fcc Ca (space group Fm-3m) / PW91 / density of states within about 0.2 eV of the Fermi level: 1.264 states/eV per atom / Drude plasma energy (mean over directions): 4.190 eV / resistivity times mean free path, ρλ (mean over directions): 12.02 10⁻¹⁶ Ω m²
molybdenum phosphide (MoP) (space group #187), at 6 GPa / DFT (PBE) / density of states within about 0.2 eV of the Fermi level: 0.365 states/eV per atom / mean Fermi velocity: 6.530 10⁵ m/s / Drude plasma energy (mean over directions): 5.676 eV / Drude plasma energy (in the basal plane): 5.361 eV / Drude plasma energy (along c): 6.258 eV / resistivity times mean free path, ρλ (mean over directions): 10.93 10⁻¹⁶ Ω m²
LiAgGe (space group P63/mmc) / DFT (PBEsol) / density of states within about 0.2 eV of the Fermi level: 0.295 states/eV per atom / shear modulus (Hill average): 21.71 GPa / Young's modulus (Hill average): 58.92 GPa / Drude plasma energy (mean over directions): 6.420 eV / Drude plasma energy (in the basal plane): 5.768 eV / Drude plasma energy (along c): 7.556 eV
Ge2SiC (space group P-4m2), -3% biaxial strain in the (001) plane / DFT (PBEsol) / density of states within about 0.2 eV of the Fermi level: 0.110 states/eV per atom / shear modulus (Hill average): 69.35 GPa / Young's modulus (Hill average): 176.7 GPa / elastic constant C11: 212.6 GPa / elastic constant C12: 82.55 GPa / elastic constant C13: 87.96 GPa
Hf2TiC3 (space group #164) / DFT (PBEsol) / density of states within about 0.2 eV of the Fermi level: 0.148 states/eV per atom / shear modulus (Hill average): 185.0 GPa / Young's modulus (Hill average): 445.6 GPa / elastic constant C11: 492.9 GPa / elastic constant C12: 125.2 GPa / elastic constant C13: 137.4 GPa
tetragonal lanthanum dicarbide (space group #139), at 8 GPa / DFT (PBEsol) / density of states within about 0.2 eV of the Fermi level: 0.306 states/eV per atom / mean Fermi velocity: 7.799 10⁵ m/s / Drude plasma energy (mean over directions): 6.090 eV / Drude plasma energy (in the basal plane): 5.685 eV / Drude plasma energy (along c): 6.828 eV / resistivity times mean free path, ρλ (mean over directions): 11.58 10⁻¹⁶ Ω m²
AlB2-type zirconium diboride / DFT (PBEsol) / density of states within about 0.2 eV of the Fermi level: 0.102 states/eV per atom / Drude plasma energy (mean over directions): 4.429 eV / Drude plasma energy (in the basal plane): 4.503 eV / Drude plasma energy (along c): 4.277 eV / resistivity times mean free path, ρλ (mean over directions): 22.96 10⁻¹⁶ Ω m² / resistivity times mean free path, ρλ (in the basal plane): 22.12 10⁻¹⁶ Ω m²
nickeline (nickel arsenide) (space group #194), at 5 GPa / WC / density of states within about 0.2 eV of the Fermi level: 0.534 states/eV per atom
titanium trialuminide (TiAl3) (space group #123) / r2SCAN meta-GGA / density of states within about 0.2 eV of the Fermi level: 0.710 states/eV per atom / Drude plasma energy (mean over directions): 5.276 eV / Drude plasma energy (in the basal plane): 5.205 eV / Drude plasma energy (along c): 5.417 eV / resistivity times mean free path, ρλ (mean over directions): 9.639 10⁻¹⁶ Ω m² / resistivity times mean free path, ρλ (in the basal plane): 9.910 10⁻¹⁶ Ω m²
fcc silver, at 15 GPa / PBE+D3(BJ) / density of states within about 0.2 eV of the Fermi level: 0.246 states/eV per atom / mean Fermi velocity: 14.71 10⁵ m/s / Drude plasma energy (mean over directions): 9.604 eV / resistivity times mean free path, ρλ (mean over directions): 7.923 10⁻¹⁶ Ω m²; vs experiment: Ag (Fm-3m) at ambient pressure: plasma energy = 8.9 eV (Drude fit to optical data)
rock-salt ScAs (space group Fm-3m), at 10 GPa / DFT (PBEsol) / density of states within about 0.2 eV of the Fermi level: 0.137 states/eV per atom / shear modulus (Hill average): 68.61 GPa / Young's modulus (Hill average): 175.2 GPa / elastic constant C11: 309.9 GPa / elastic constant C12: 41.29 GPa / elastic constant C44: 42.21 GPa
A15 V3Si (space group Pm-3n) / optB86b-vdW / density of states within about 0.2 eV of the Fermi level: 1.518 states/eV per atom
C15 MgCu2 / DFT-LDA / density of states within about 0.2 eV of the Fermi level: 0.400 states/eV per atom
bct indium / PW91 / density of states within about 0.2 eV of the Fermi level: 0.441 states/eV per atom / mean Fermi velocity: 15.34 10⁵ m/s
hexagonal ReB2 (space group P63/mmc) / DFT (PBEsol) / density of states within about 0.2 eV of the Fermi level: 0.211 states/eV per atom / Drude plasma energy (mean over directions): 6.128 eV / Drude plasma energy (in the basal plane): 4.575 eV / Drude plasma energy (along c): 8.415 eV / resistivity times mean free path, ρλ (mean over directions): 10.84 10⁻¹⁶ Ω m² / resistivity times mean free path, ρλ (in the basal plane): 17.16 10⁻¹⁶ Ω m²
Al2AsP (space group #166) / DFT (PBE) / density of states within about 0.2 eV of the Fermi level: 0.319 states/eV per atom / mean Fermi velocity: 7.212 10⁵ m/s / shear modulus (Hill average): 50.63 GPa / Young's modulus (Hill average): 128.1 GPa / elastic constant C11: 156.0 GPa / elastic constant C12: 57.19 GPa
alpha′-Ag3In, -1.5% biaxial strain in the (001) plane, other dimensions held / PBEsol+D3(BJ) (remark: doubtful) / density of states within about 0.2 eV of the Fermi level: 0.269 states/eV per atom / energy relative to the unstrained cell: 6.503 meV/atom
TaRuRhAl (space group P4mm) / DFT (PBEsol) / density of states within about 0.2 eV of the Fermi level: 0.586 states/eV per atom / mean Fermi velocity: 4.414 10⁵ m/s / shear modulus (Hill average): 94.92 GPa / Young's modulus (Hill average): 251.0 GPa / elastic constant C11: 354.0 GPa / elastic constant C12: 151.5 GPa
RuCu2Al (space group #225), on the lattice of ZrCu2Al / r2SCAN+SOC / density of states within about 0.2 eV of the Fermi level: 0.688 states/eV per atom / mean Fermi velocity: 3.328 10⁵ m/s
LaNi2Si2 (space group #139), on the lattice of LaNi2P2 / DFT (PBEsol) / density of states within about 0.2 eV of the Fermi level: 0.767 states/eV per atom
Ti (space group Fm-3m), +1.6% biaxial strain in the (111) plane / optB86b-vdW / density of states within about 0.2 eV of the Fermi level: 1.716 states/eV per atom / mean Fermi velocity: 3.424 10⁵ m/s / Drude plasma energy (mean over directions): 5.827 eV / Drude plasma energy (in the basal plane): 5.871 eV / Drude plasma energy (along c): 5.738 eV / resistivity times mean free path, ρλ (mean over directions): 5.467 10⁻¹⁶ Ω m²; vs experiment: unstrained Ti (P63/mmc): plasma energy = 2.52 eV (Drude fit by eye to infrared optical constants)
YMgGe (space group #194), on the lattice of YAuGe / DFT (PBE) / density of states within about 0.2 eV of the Fermi level: 0.537 states/eV per atom
TiNb2C (space group #194) / DFT (PBE) / density of states within about 0.2 eV of the Fermi level: 1.129 states/eV per atom
B2 RhIn / r2SCAN meta-GGA / density of states within about 0.2 eV of the Fermi level: 0.541 states/eV per atom / mean Fermi velocity: 4.199 10⁵ m/s